| Crystal | Space group | Case | Functional | Remark | Result | measured |
|---|---|---|---|---|---|---|
| ordered Mg₀.₂₅Zn₀.₇₅S₀.₅Se₀.₅ | P3m1 | Zn-site Al (site 4 of 6), 1/18 substitution | HSE06 | - | calculated widest gap near the Fermi level 2.265 eV; calculated gap between filled and empty levels 0.000 eV | - |
| silver titanium telluride (Ag₄TiTe₄) | I4̄2m | - | GW (G0W0 from PBEsol) | - | calculated widest gap near the Fermi level 2.036 eV; calculated gap between filled and empty levels 2.036 eV | - |
| ilmenite-type zinc metagermanate | R3̄ | - | SOGGA | - | calculated widest gap near the Fermi level 2.443 eV; calculated gap between filled and empty levels 2.443 eV | - |
| potassium bismuth selenide (KBiSe₂) | R3m | neutral Bi vacancy, 28-atom simulation cell | HSE06 | - | calculated widest gap near the Fermi level 1.980 eV; calculated gap between filled and empty levels 0.000 eV | undoped KBiSe2 (R-3m): band gap 1.09 eV (powder, diffuse reflectance) |
| Fr2RbGaF6 | Fm-3m | - | SCAN+rVV10 | - | calculated widest gap near the Fermi level 6.522 eV; calculated gap between filled and empty levels 6.522 eV | - |
| wolframite InTaO4 | P2/c | Ge substituting for In, 1 in 4 | DSH | doubtful: a hybrid seldom loses a moment, so this one has probably kept a false state from its start | calculated widest gap near the Fermi level 3.947 eV; calculated gap between filled and empty levels 0.000 eV; net spin moment of the cell 0.000 μB; largest spin moment on one atom 0.000 μB | - |
| indium phosphate | I4₁/amd | neutral In vacancy, 36-atom simulation cell | LDA | - | calculated widest gap near the Fermi level 2.680 eV; calculated gap between filled and empty levels 0.000 eV | undoped InPO4 (Cmcm): band gap 3.8 eV |
| ordered YSc₂.₅In₀.₅N₄ | P4/mmm | neutral N vacancy (next to 1 In, 4 Sc and 1 Y), 32-atom simulation cell | HSE06 | - | calculated widest gap near the Fermi level 0.553 eV; calculated gap between filled and empty levels 0.000 eV | - |
| ordered Mg₀.₄Cd₀.₂Zn₀.₄Se | Imm2 | - | HSE06 | - | calculated widest gap near the Fermi level 2.446 eV; calculated gap between filled and empty levels 2.446 eV | - |
| RbKCl2 | Fm-3m | - | PBE0 | - | calculated widest gap near the Fermi level 7.042 eV; calculated gap between filled and empty levels 7.042 eV | - |
| lanthanum gold antimonide (La₃Au₃Sb₄) | I4̄3d | Sb-site P, 1/16 substitution | DD-r2SCANH | - | calculated widest gap near the Fermi level 0.982 eV; calculated gap between filled and empty levels 0.982 eV | undoped La3Au3Sb4 (I-43d): band gap 0.15 eV (polycrystal, optical reflectivity) |
| strontium chromium fluoride (SrCrF₅) | C2/c | F-site Cl (site 3 of 3), 1/20 substitution | GGA-PBEsol | - | calculated widest gap near the Fermi level 0.957 eV; calculated gap between filled and empty levels 0.957 eV | - |
| TiGe₃O₈ | P2/m | neutral O vacancy (site 4 of 4), 48-atom simulation cell | HSE06 | - | calculated widest gap near the Fermi level 2.354 eV; calculated gap between filled and empty levels 2.354 eV | - |
| Mg2CdSe3 | Cc | As substituting for Se (site 2 of 3), 1 in 18 | TPSSh | - | calculated widest gap near the Fermi level 1.378 eV; calculated gap between filled and empty levels 0.913 eV; net spin moment of the cell 1 μB; largest spin moment on one atom 0.312 μB | - |
| MgVO2 | C2/m | neutral Li interstitial, 32-atom cell | r2SCAN+D3(BJ)-ATM | - | calculated widest gap near the Fermi level 0.842 eV; calculated gap between filled and empty levels 0.000 eV | - |
| Li₂H₂Zn₂C₂SeO₇ | Cm | closely spaced impurity pair | HSE06 | - | calculated widest gap near the Fermi level 3.197 eV; calculated gap between filled and empty levels 3.197 eV; interaction energy of the pair (negative for attraction) -0.075 eV | - |
| In3Ga2P2Sb3 | C2 | - | GW (G0W0 from HSE06) | - | calculated widest gap near the Fermi level 0.886 eV; calculated gap between filled and empty levels 0.886 eV | - |
| Bi₂Si₃O₉ | P6₃/m | Bi-site Sr, 1/4 substitution | RS-DDH | - | calculated widest gap near the Fermi level 3.906 eV; calculated gap between filled and empty levels 2.115 eV; net spin moment of the cell 1 μB; largest spin moment on one atom 0.161 μB | - |
| CaV2O5 | Pmmn | Ta substituting for V, 1 in 8 | HSE06 | doubtful: the moment doesn't fit the electron count, so bands are partly filled on this k-mesh | calculated widest gap near the Fermi level 2.186 eV; calculated gap between filled and empty levels 0.000 eV; net spin moment of the cell 1 μB; largest spin moment on one atom 1.031 μB | - |
| Al7P3As4 | R3m | Cd substituting for Al (site 2 of 7), 1 in 21 | r2SCAN+D3(BJ) | - | calculated widest gap near the Fermi level 1.548 eV; calculated gap between filled and empty levels 0.000 eV | - |
| AgH₄WNS₄ | I4̄ | N-site Ge, 1/4 substitution | TASK | - | calculated widest gap near the Fermi level 2.326 eV; calculated gap between filled and empty levels 0.000 eV | - |
| zinc-blende BeSe | F-43m | Ir substituting for Be, 1 in 27 | LDA | - | calculated widest gap near the Fermi level 1.159 eV; calculated gap between filled and empty levels 0.000 eV | undoped BeSe (adamantine, F-43m): band gap 4.3 eV (300 K) |
| ordered Si₀.₅Ge₀.₅ | Amm2 | ε_biaxial = +1.5%, strain plane (101̄0) | TASK | - | calculated widest gap near the Fermi level 0.778 eV; calculated gap between filled and empty levels 0.778 eV | Si0.5Ge0.5 (alloy, amorphous): optical gap 1.45 eV (film, hydrogenated a-Si,Ge:H, about 50 at.% Ge, glow discharge, Tauc plot) |
| mercury zinc telluride (HgZn₂Te₃) | Cm | - | revPBE0 | - | calculated widest gap near the Fermi level 2.143 eV; calculated gap between filled and empty levels 2.143 eV | - |